2H delafossite copper indium oxide by MACE-MPA-0 (machine-learned potential) (remark: without LO-TO splitting) => ω_max(Γ) 638 cm⁻¹; vs experimental value: CuInO2 (3-layer polytype, R-3m): highest zone-centre phonon 678 cm⁻¹ (powder, Raman)
Zn2STe in R3m, +0.75% uniaxial strain along [0001] by Stillinger-Weber (force field) (remark: without LO-TO splitting) => ω_max(Γ) 418 cm⁻¹
wurtzite aluminum nitride, +2% axial strain along [11-20] at fixed cross-section by MEAM (force field) (remark: without LO-TO splitting) => ω_max(Γ) 775 cm⁻¹; vs experimental value: AlN (F-43m): highest zone-centre phonon 646 cm⁻¹ (film, infrared spectroscopic ellipsometry)
ordered InAs0.75P0.25 in P-43m by PET-OMat-S+D3(BJ) (machine-learned potential) (remark: without LO-TO splitting) => ω_max(Γ) 294 cm⁻¹
MnInGaO4 in R3m by SevenNet-l3i5 (machine-learned potential) (remark: not the ground state; without LO-TO splitting) => ω_max(Γ) 573 cm⁻¹
Li3TaSe2Te2 in Cmm2 by PET-OMat-S (machine-learned potential) (remark: without LO-TO splitting) => ω_max(Γ) 364 cm⁻¹
SnSi9 in I-4 by PET-OMat-S (machine-learned potential) (remark: without LO-TO splitting) => ω_max(Γ) 492 cm⁻¹
rock-salt hafnium mononitride, at 5 gigapascals by MACE-MPA-0 (machine-learned potential) (remark: without LO-TO splitting) => ω_max(Γ) 412 cm⁻¹